r²SCAN gives EuRhB (No. 129) a largest atomic moment of 6.94 μB, a magnetisation of 0.00 T, a size of the spin polarisation at Fermi level of 0.0 % and a lead of parallel spins over the best other order of -4 meV per magnetic atom.
r²SCAN+U predicts that LiYVO4 (Pnma) has a volume of 12.8 Å³ per atom.
r²SCAN gives Sr2MnGe2 (No. 63) a net magnetic moment of 0.00 μB per atom.
r²SCAN+U predicts that SrFe2O3Cl2 (No. 71) has a formation energy of -1.71 eV per atom.
GGA-PBE gives BaGe (No. 63) a density of 5.20 g/cm³, an energy above competing phases of -34 meV/atom, a cohesive energy of 3.42 eV/atom and a states at Fermi level of 0.315 per eV per atom.
r²SCAN gives TiRu2Os3Al4 (P4/mmm) a shear modulus of 126 GPa and a Young's modulus of 322 GPa.
r²SCAN+rVV10 gives SnSiTe3 (No. 162) a volume of 31.5 Å³ per atom.
r²SCAN+rVV10 predicts that MgBe3Se4 (P-43m) has a formation energy of -0.99 eV per atom.
GGA-PBE gives V2MoN3 (No. 166) a formation energy of -0.88 eV per atom.
r²SCAN linear response gives KMn2FeS4 (No. 13) (transition: Néel) a Curie-Weiss temperature by linear response of -2125 K.
GGA-PBE predicts that Ca2YH7 (No. 71) has a density of 2.59 g/cm³, an energy above competing phases of 36 meV/atom, a cohesive energy of 2.94 eV/atom and a states at Fermi level of 0.01 per eV per atom.
the Hubbard-I limit (on PBEsol, with multiplets scaled to measurement) gives LaEuO2S (No. 156) a charge-transfer energy from the filled bands to the 4f shell of 2.6 eV and a valence of the lanthanide in the Hubbard-I limit of 3.